Calculations on Na2YLaO4 [P2/m] with MACE-MPA-0 (machine-learned potential) yield a cell volume per atom of 15 A^3/atom. Calculations on GaSeS [Pmna] with DFT-r2SCAN yield a cell volume per atom of 24 A^3/atom. Calculations on Ga3BAs4 [P3m1] with DFT-r2SCAN yield a cell volume per atom of 20 A^3/atom. With PET-MAD-S 1.6 (machine-learned potential), we obtain for ZrSi7C3Ge5 [R3m] a cell volume per atom of 18 A^3/atom. When CO2 (Pa-3) is measured, the volume is 14.82 Å³/atom (150 K, diffraction). Calculations on dry ice (carbon dioxide) with rVV10 yield a cell volume per atom of 14 A^3/atom. In the lab, unstrained IrSn2 (Fm-3m) shows a volume of 21.22 Å³/atom (diffraction). Calculations on IrSn2 [Fm-3m] (+1.6% (001) biaxial strain) with DFT-PBEsol yield a cell volume per atom of 22 A^3/atom. With DFT-r2SCAN, we obtain for LaLiIn [P63/mmc] a cell volume per atom of 26 A^3/atom. In experiments on Ba2ZrO4 (I4/mmm), the volume is 17.16 Å³/atom (diffraction). With LAK, we obtain for Ruddlesden-Popper Ba2ZrO4 [I4/mmm] a cell volume per atom of 17 A^3/atom. Calculations on Fe2Rh3Ge [P-3m1] with DFT-r2SCAN yield a cell volume per atom of 13 A^3/atom. Calculations on PbMg2Cl6 [P-31m] with MACE-MPA-0 (machine-learned potential) yield a cell volume per atom of 26 A^3/atom. Calculations on AgCoRhF6 [P312] with DFT-PBEsol yield a cell volume per atom of 14 A^3/atom. With DFT-r2SCAN, we obtain for RuAl3 [P63/mmc] (+2% biaxial strain in the (11-20) plane) a cell volume per atom of 16 A^3/atom. Calculations on AuZrPO5 [C2/c] with DFT-PBEsol yield a cell volume per atom of 14 A^3/atom. With SevenNet-0 (machine-learned potential), we obtain for Ni7Pb [P-6m2] a cell volume per atom of 12 A^3/atom. With DFT-r2SCAN, we obtain for CoNi3Ge2Si2 [Pm] a cell volume per atom of 12 A^3/atom. In experiments on MgV2O4 (Fd-3m) at ambient pressure, the volume is 10.66 Å³/atom (diffraction). Calculations on MgV2O4 [I41/amd] (at 5 GPa) with SevenNet-0 (machine-learned potential) (remark: doubtful) yield a cell volume per atom of 11 A^3/atom. Calculations on MgLaNi2Bi2 [P-3m1] with DFT-PBEsol yield a cell volume per atom of 21 A^3/atom. With DFT-r2SCAN, we obtain for Nb4Al3 [I4/mmm] (+1.5% (001) biaxial strain) a cell volume per atom of 18 A^3/atom. With BEEF-vdW, we obtain for La3SnN2 [I4/mmm] a cell volume per atom of 25 A^3/atom. With vdW-DF-cx, we obtain for Ca4SeTe3 [Cmmm] a cell volume per atom of 30 A^3/atom. With DFT-PBEsol, we obtain for In7P2AsSb4 [R3m] a cell volume per atom of 31 A^3/atom. With DFT-r2SCAN, we obtain for Si5S6 [C2/m] (+1.6% [100] uniaxial strain) a cell volume per atom of 18 A^3/atom. Calculations on P2WO6 [C2/m] with PET-MAD-S 1.6 (machine-learned potential) yield a cell volume per atom of 15 A^3/atom. In the lab, AmO2 (Fm-3m) shows a volume of 12.95 Å³/atom (diffraction). Calculations on AmO2 [Fm-3m] with PBEsol+U yield a cell volume per atom of 13 A^3/atom. With DFT-PBEsol, we obtain for magnesium nitride [P-3m1] a cell volume per atom of 12 A^3/atom. Measurements on GaP (F-43m) at ambient pressure find a volume of 20.24 Å³/atom (diffraction). With DFT (LDA), we obtain for hexagonal gallium phosphide (under an applied pressure of 6 GPa) a cell volume per atom of 19 A^3/atom. With DFT-PBEsol, we obtain for Sc3Ga [Pm-3m] a cell volume per atom of 20 A^3/atom. Calculations on manganese mononitride [I4/mmm] (+2% (100) biaxial strain) with PET-OMat-S (machine-learned potential) yield a cell volume per atom of 9 A^3/atom. With r2SCAN+rVV10, we obtain for CuP2MoSe6 [C2/m] a cell volume per atom of 22 A^3/atom. With HSE06+D3(BJ), we obtain for C10H10Br4N2Pt [C2/m] a cell volume per atom of 12 A^3/atom. Calculations on Mg2SnSiN4 [I-4] (+1% [001] uniaxial strain) with MACE-MPA-0 (machine-learned potential) yield a cell volume per atom of 13 A^3/atom. With DFT-PBEsol, we obtain for Mg2NaAlSe4 [I-42m] a cell volume per atom of 26 A^3/atom.